Calculated properties

compound & symmetry & method & volume [Å³ per atom] & lab value \\
\hline
orthorhombic In$_{3}$Rh$_{2}$Sc$_{3}$ & Cmcm, #63 & DFT-r2SCAN & 20.5 & - \\
DyPt3Si2 & Imma & DFT-r2SCAN & 16.7 & - \\
monoclinic Bi$_{3}$Pt$_{2}$Sb & P2$_{1}$, #4 & DFT-r2SCAN & 25.1 & - \\
orthorhombic GaNb$_{3}$Si & Pmc2$_{1}$, #26 & DFT-r2SCAN & 16.3 & - \\
triclinic Ca$_{8}$TaNb$_{7}$O$_{32}$ & P1, #1 & DFT-r2SCAN & 14.1 & - \\
Pt8In & I4/mmm & DFT-r2SCAN & 15.7 & - \\
hexagonal indium manganite & P6$_{3}$cm, #185 & DFT-r2SCAN & 11.5 & - \\
NaBa3PdO6 & R-3c & DFT-r2SCAN & 15.9 & - \\
orthorhombic GeS & Pnma & r²SCAN+rVV10 & 21.1 & volume 20.48 Å³/atom (diffraction) \\
orthorhombic InScO$_{3}$ & Ibca, #73 & DFT-r2SCAN & 12.5 & - \\
CsErCdTe3 & Cmcm & r²SCAN+rVV10 & 36.4 & volume 36.59 Å³/atom (293 K, diffraction) \\
Ho5AsS4 & Immm & DFT-r2SCAN & 21.2 & - \\